{"compound": "HfBi2CdO6", "space_group": "#146", "method": "r2SCAN+D3(BJ)-ATM", "volume per atom [A^3/atom]": 14.5}
{"compound": "zinc-blende SiGe", "space_group": "F-43m", "method": "PET-OMat-S (machine-learned potential)", "volume per atom [A^3/atom]": 22.0}
{"compound": "SbAsN2O2", "space_group": "#1", "method": "DFT-LDA", "volume per atom [A^3/atom]": 16.5}
{"compound": "BaO3", "space_group": "#41", "system": "at 7.5 GPa", "method": "r2SCAN meta-GGA", "volume per atom [A^3/atom]": 15.0}
{"compound": "3R-niobium diselenide", "expt.": "volume = 21.62 Å³/atom (diffraction)", "method": "rVV10", "volume per atom [A^3/atom]": 22.8}
{"compound": "pyrochlore Lu2V2O7", "space_group": "Fd-3m", "system": "at 12 GPa", "method": "MACE-MPA-0 (machine-learned potential)", "volume per atom [A^3/atom]": 10.7}
{"compound": "boron monoselenide", "space_group": "#166", "system": "(0001) biaxial strain, ε = +0.8%", "method": "rev-vdW-DF2", "volume per atom [A^3/atom]": 16.5}
{"compound": "AlNiY", "space_group": "#189", "method": "rev-vdW-DF2", "volume per atom [A^3/atom]": 17.9}
{"compound": "Ti6C5", "space_group": "C2/m", "method": "MACE-MPA-0 (machine-learned potential)", "volume per atom [A^3/atom]": 11.2}
{"compound": "Ge5C3", "space_group": "#160", "method": "GFN1-xTB (tight binding)", "volume per atom [A^3/atom]": 16.1}
{"compound": "CdO", "space_group": "P63/mmc", "expt.": "CdO (Fm-3m): volume = 12.94 Å³/atom (diffraction)", "method": "DFT (PBEsol)", "volume per atom [A^3/atom]": 15.3}
{"compound": "AuPd3", "space_group": "#139", "system": "(100) biaxial strain, ε = -1.5%", "method": "r2SCAN meta-GGA", "volume per atom [A^3/atom]": 15.5}
{"compound": "ZnPb3STe2Se", "space_group": "#6", "system": "uniaxial strain ε = +2.4% along [001]", "method": "HSE06 hybrid DFT", "volume per atom [A^3/atom]": 31.8}
{"compound": "Al2ZnW", "space_group": "#69", "method": "r2SCAN+SOC", "volume per atom [A^3/atom]": 14.6}
{"compound": "TaNbCN", "space_group": "#157", "method": "DFT (PBEsol)", "volume per atom [A^3/atom]": 11.6}
{"compound": "ZrHfCN", "space_group": "#109", "method": "r2SCAN meta-GGA", "volume per atom [A^3/atom]": 12.3}